Crystal	Symmetry	Case	Functional	Remark	Result	expt.
GST124	-	2D sheet	LDA	doubtful	E_vac − E_VBM 4.56 eV	-
orthorhombic GeSiW	#67	2 + 2 superlattice	PET-MAD-S 1.6 (machine-learned potential)	-	polycrystalline shear modulus in the Voigt-Reuss-Hill approximation 154.2 GPa; Hill-averaged Young's modulus 363.5 GPa; Poisson's ratio (Hill) 0.179; polycrystalline longitudinal sound velocity 5.961 km s⁻¹; aggregate shear-wave velocity VS 3.729 km s⁻¹; Debye temperature ΘD from the average sound velocity 504.9 K	-
face-centered cubic technetium	-	-	PBEsol	-	electronic density of states near the Fermi level (within about 0.4 eV) 1.106 states/eV per atom	-
Al4P3As	Amm2	-	PET-OMat-S (machine-learned potential)	-	polycrystalline shear modulus in the Voigt-Reuss-Hill approximation 44.68 GPa; Hill-averaged Young's modulus 112.8 GPa; frequency of the highest optical mode at Γ in the computed cell 417.9 cm⁻¹; Poisson's ratio (Hill) 0.262; Vickers hardness HV from an empirical formula 6.746 GPa; polycrystalline longitudinal sound velocity 7.214 km s⁻¹	-
orthorhombic cesium gold oxide (CsAuO)	#63	-	SevenNet-0 (machine-learned potential)	-	volume per atom 31.6 Å3/atom	CsAuO (I4/mmm): volume = 26.54 Å³/atom (diffraction)
AsSbSe2Te	-	2D sheet, two layers, turned 180°, Se over As	SevenNet-0+D3(BJ) (machine-learned potential)	-	binding energy per unit area between the two layers 0.472 J m⁻²	-
orthorhombic manganese chromium nickel arsenide (MnCrNi2As2)	#25	1 + 1 superlattice	PET-OMat-S (machine-learned potential)	-	ΔEf -0.14 eV per atom	-
LiNbO3-type lithium tantalate	-	-	PET-OMat-S+D3(BJ) (machine-learned potential)	-	volume per atom 10.5 Å3/atom	volume = 10.56 Å³/atom (diffraction)